Q: What does DFT-PBEsol give for tetragonal Hg4AgPd4 (No. 139)?
A: The volume is 17 Å³/atom.

Q: What does PET-MAD-S 1.6 (machine-learned potential) give for Ru (R-3m)?
A: The volume is 14 Å³/atom.
In experiments on Ru (P63/mmc), the volume is 13.57 Å³/atom (diffraction).

Q: What does PET-OMat-S (machine-learned potential) give for tetragonal CoPd2Al3 (No. 123)?
A: The volume is 14 Å³/atom.

Task: estimate the hybrid DFT (HSE06) result for tetragonal Sr4CaO5 (No. 87).
Answer: volume 16 Å³/atom

Task: estimate the PET-OMAD-S (machine-learned potential) result for monoclinic Sc4CNSe2 (No. 10).
Answer: volume 15 Å³/atom

Task: estimate the PET-MAD-S 1.6 (machine-learned potential) result for monoclinic InAl3P2As2 (No. 8).
Answer: volume 23 Å³/atom

Q: What does MACE-MPA-0 (machine-learned potential) give for tetragonal Ti2InAl (No. 123)?
A: The volume is 18 Å³/atom.

Task: estimate the TPSS result for tetragonal perovskite lead titanate.
Answer: volume 12 Å³/atom
In experiments on it, the volume is 12.67 Å³/atom (158 K, diffraction).